First-principles data

When Pa2AlGe5 [P4/mmm] is calculated with r²SCAN, the bulk modulus is 110 GPa.
When AlTiN2 [R-3m] is calculated with r2SCAN+rVV10, the least plasma energy over polarisations is 3.28 eV, the ratio of the second-greatest to the greatest of the three principal plasma energies is 1, the share of sunlight that a flat surface absorbs is 49 %, the transmittance of daylight through a film 10 nm thick is 90 %, the plasmonic quality −ε1/ε2 at 633 nm is 0.00 and the reflectance at 633 nm is 50 %.
When Nd2BeBO2 [Immm] is calculated with r²SCAN, the formation energy is -1.8 eV per atom.
We ran r²SCAN on Al5Ge3 [Cmcm] and found that its volume is 19 Å³ per atom.
When Ni2(AsO4)F [Pnnm] is calculated with r2SCAN+U, the largest atomic moment is 1.72 μB, the magnetisation is 0.00 T and the lead of parallel spins over the best other order is -9.4 meV per magnetic atom.
When titanium(IV) oxide [Pmmn] is calculated with TASK, the theoretical excess of the least direct gap over the band gap in TASK is 0.00 eV.
When CaNiGa2 [Cmcm] is calculated with r2SCAN+rVV10, the formation energy is -0.5 eV per atom.
We ran r²SCAN on KBa2Bi2O7 [I4/mmm] and found that its bulk modulus is 99 GPa.
We ran r²SCAN on MgAgAl [Cmcm] and found that its volume is 18 Å³ per atom.
When MgRhTe [F-43m] (spin-orbit: if heavy) is calculated with the bands' velocities (r2SCAN, with PBEsol's spin-orbit correction), the plasma energy in r2SCAN, with any correction for spin-orbit coupling is 5.01 eV.
When Ti4AlSiN2 [Pmmn] (pair: Al Si) is calculated with a learned potential, in random cells that it relaxed and DFT didn't, the ordering energy by a learned potential, in cells that it relaxed and DFT didn't is 1 meV per atom.
When Sr2CaTi3Pd6Sb6 [Fdd2] is calculated with r²SCAN, the shear modulus is 40 GPa and the Young's modulus is 103 GPa.
We ran perturbation theory (r2SCAN) on TlRh5S8 [P-1] (temperature: 600, bands: hse06, carriers: holes, doping: 19) and found that its electronic permittivity, as AMSET was given it is 17.4.
We ran HSEsol on Mg4As2Te [Fd-3m] and found that its electronic permittivity is 6.63, its lowest optical vibration at Γ is 50 cm⁻¹ and its highest vibration at Γ, with the longitudinal shift is 342 cm⁻¹.
We ran Boltzmann equation in r2SCAN+U on dinickel orthosilicate spinel (temperature: 300) and found that its mean width of the phonons, as a share of their frequency, at 300 K by the Boltzmann equation in r2SCAN+U is 0.97 % and its share of the lattice thermal conductivity that is tunnelling between modes at 300 K by the Boltzmann equation in r2SCAN+U is 1.58 %.
When ScAlO3 [C2/m] is calculated with r2SCAN, quasi-harmonic to first order, the mean linear thermal expansion at 300 K by r2SCAN is 4.4 10⁻⁶/K, the mean linear thermal expansion from 300 to 1000 K by r2SCAN is 6.0 10⁻⁶/K, the mean Grüneisen parameter at 300 K by r2SCAN is 0.86 and the thermal pressure coefficient at 300 K by r2SCAN is 2.19 MPa/K. Experiment gives ScAlO3 (Pnma) a linear thermal expansion coefficient of 9 10⁻⁶/K (283 to 1373 K, high-temperature X-ray powder diffraction).
When TlNdSe2 [R-3m] (carriers: holes) is calculated with PBEsol, with the gap widened to HSE06's (remark: 4f levels left out), the electronic permittivity with the gap widened to HSE06's is 7.6 and the static permittivity with the gap widened to HSE06's is 25.6.
When Sc2SbS [Pnma] is calculated with r²SCAN, the formation energy is -1.6 eV per atom.
We ran r²SCAN on ErRu2Si2 [I4/mmm] and found that its formation energy is -1.0 eV per atom.
When Li2BeGeS4 [C222_1] is calculated with HSE06, the theoretical band gap is 3.4 eV.
We ran HSE06 on Ba14CoHf12TaO42 [P3m1] and found that its theoretical least direct gap is 4.47 eV and its theoretical band gap with spin-orbit coupling is 4.40 eV.
When Heusler Fe2TiSn [Fm-3m] is calculated with r²SCAN, the volume is 14 Å³ per atom. In experiments on Fe2TiSn (Fm-3m), the volume is 13.96 Å³/atom (diffraction).
When the (100) surface of Rb6MnInO6 [P21] is calculated with r²SCAN, the surface energy is 0.4 J/m².
When LaScPd2Bi2 [R3m] is calculated with PBEsol, the formation energy is -0.9 eV per atom.
We ran r²SCAN on the (0001) surface plane of MgHfAgB3 [P-3m1] and found that its surface energy is 0.9 J/m².
When Cu2CdSiTeSe3 [Cm] is calculated with r2SCAN+rVV10, the theoretical Kane energy of the transition across the least direct gap is 3.28 eV.
When PtTeSe [P3m1] (spin-orbit: if heavy) is calculated with the bands' velocities (r2SCAN, with PBEsol's spin-orbit correction), the plasma energy in r2SCAN, with any correction for spin-orbit coupling is 2.48 eV.
We ran r2SCAN, for the best-conducting or the mean polarisation on KMg2SbP [P4/nmm] and found that its energy of the lowest plasmon for the best-conducting or the mean polarisation is 2.09 eV.
When Ba2LaAgHf4O12 [Pm] is calculated with HSE06, the theoretical band gap is 5.1 eV.
When LiGa2TaN4 [Pc] is calculated with r²SCAN, the shear modulus is 71 GPa and the Young's modulus is 182 GPa.
We ran an optimally tuned hybrid (PBE-based) on Be5Te4S [I-4] and found that its tuned share of exact exchange at short range is 35.1 % and its spread of the Wannier function that it's tuned on is 2.92 Å².
When orthorhombic GeS [Pnma] is calculated with r2SCAN+rVV10, the lattice thermal conductivity along a at 300 K by the Boltzmann equation in r2SCAN is 1.90 W/(m K), the lattice thermal conductivity along b at 300 K by the Boltzmann equation in r2SCAN is 11.04 W/(m K), the lattice thermal conductivity along c at 300 K by the Boltzmann equation in r2SCAN is 4.25 W/(m K), the free path beyond which half of the heat is carried at 300 K by the Boltzmann equation in r2SCAN is 24.4 nm, the mean lattice thermal conductivity with one isotope of each element at 300 K by the Boltzmann equation in r2SCAN is 6.04 W/(m K) and the share of the heat-carrying phonons' scattering that is by four-phonon collisions at 300 K by the Boltzmann equation in r2SCAN is 8.0 %. Measurements on it find a thermal conductivity of 2 W/(m K) (single crystal, 298 K, approximate).